HSE06 hybrid DFT gives orthorhombic Rb2CuBi (Cmcm, #63) a calculated band gap of 1.14 eV.

DFT (PBEsol) gives hexagonal LaPtP (P-6m2, #187) (remark: without LO-TO splitting) a highest phonon wavenumber at q = 0 (without LO–TO splitting) of 272 cm-1.

vdW-DF2 gives rhombohedral InYTe2 (R3m, #160) a harmonic mean of the directional hole effective masses of 0.245 m_0.

r2SCAN meta-GGA gives cubic MnRhPtIn (F-43m, #216) a net magnetization of 1.25 μB per atom.

DD-r2SCANH gives 33R-silicon carbide a calculated E_g^dir of 4.418 eV. As measured, SiC (cubic, F-43m) has a smallest direct gap of 6.0 eV (300 K).

HSE06+BSE gives monoclinic strontium tungstate (SrWO4) (P2/c, #13) an exciton binding energy (lowest direct state) of 1.408 eV, an energy of the first bright exciton of 3.677 eV and a BSE refractive index at 589 nm of 2.099. In experiments on SrWO4 (I41/a), the refractive index is 1.8618 (at 589 nm, in the basal plane).

PET-OMat-S (machine-learned potential) predicts that tetragonal Ni5SiAs (P4/mmm, #123) ([001] axis strained uniaxially by -0.5%) has a volume per atom of 11.8 Å³ per atom.

TASK predicts that rhombohedral Mg2SSe (R-3m, #166) has a calculated band gap of 4.29 eV.

r2SCAN meta-GGA predicts that trigonal Hf3C2N (P-3m1, #164) has a ρ_0λ along c of 26.50 10⁻¹⁶ Ω m².

DFT (PBEsol) predicts that tetragonal Ga2SiSe (I-42d, #122) (+0.5% biaxial strain parallel to (100)) (remark: doubtful) has an ε_s of 16.5.

DFT-LDA gives Li2CdSnBr6 (R3) (remark: doubtful: it includes the strain energy of another functional's geometry) a formation energy per atom of -1.33 eV atom⁻¹.

r2SCAN meta-GGA gives monoclinic NaAgTl2S2Se2 (C2, #5) (remark: doubtful: the cell and its end members may not have kept one structure) a mixing energy relative to AgTlSSe and NaTlSSe in the I212121 structure of 5.904 meV per atom.

optB88-vdW gives tetragonal Ba2SrSc (P4mm, #99) an elastic stiffness c13 of 10.18 GPa, an elastic stiffness c33 of 17.82 GPa, an elastic stiffness c44 of 12.55 GPa, a Poisson's ratio (Voigt–Reuss–Hill average) of 0.230, a polycrystalline longitudinal sound velocity of 2.654 km/s and a polycrystalline shear wave velocity of 1.572 km/s.

HSE06 hybrid DFT gives cubic GeSi5N8 (F-43m, #216) ([111] axis strained uniaxially by +0.8%) a calculated band gap of 4.80 eV.

r2SCAN meta-GGA gives tetragonal Sc6Ag4AlIn (I4/mmm, #139) (remark: without LO-TO splitting) a highest phonon wavenumber at q = 0 (without LO–TO splitting) of 275 cm-1.

HSE06+D3(BJ) gives tetragonal Ta2Se (P4/nmm, #129) (+3% biaxial strain parallel to (001)) a volume per atom of 18.0 Å³ per atom. In the lab, unstrained Ta2Se (P4/nmm) shows a volume of 18.67 Å³/atom (diffraction).

r2SCAN+D3(BJ) gives monoclinic P2Se (P2_1/m, #11) (-1.5% biaxial strain parallel to (001)) a lattice parameter a of 5.206 Å, a unit-cell parameter b of 3.326 Å, a cell length c of 7.490 Å, a density of 3.792 g/cm³, an average nearest-neighbor distance ⟨d_NN⟩ of 2.262 Å and a min. Se–1NN distance of 2.303 Å.

SevenNet-0 (machine-learned potential) gives Pb6HfO8 (Fm-3m) a volume per atom of 18.6 Å³ per atom.

DFT (PBEsol) predicts that tetragonal NaTbO2 (I4_1/amd, #141) (+0.5% biaxial strain parallel to (001)) (remark: without LO-TO splitting) has a highest phonon wavenumber at q = 0 (without LO–TO splitting) of 394 cm-1.

HSE06 hybrid DFT gives orthorhombic PrIrPt (Imma, #74) a net magnetization of 0.69 μB per atom.

MS2 predicts that hexagonal Ir2Si (P-62m, #189) (remark: doubtful: it includes the strain energy of another functional's geometry) has a formation energy per atom of -0.21 eV atom⁻¹.

r2SCAN meta-GGA gives rhombohedral Ba4As2HBr (R-3m, #166) (+3% biaxial strain parallel to (0001)) (remark: without LO-TO splitting) a highest phonon wavenumber at q = 0 (without LO–TO splitting) of 587 cm-1.

r2SCAN meta-GGA gives MgCd2O3 (P-3m1) (-0.75% biaxial strain in the (0001) plane) a calculated band gap of 1.21 eV.

WC predicts that orthorhombic BaSr3S4 (Cmmm, #65) (remark: doubtful: it includes the strain energy of another functional's geometry) has a formation energy per atom of -2.18 eV atom⁻¹.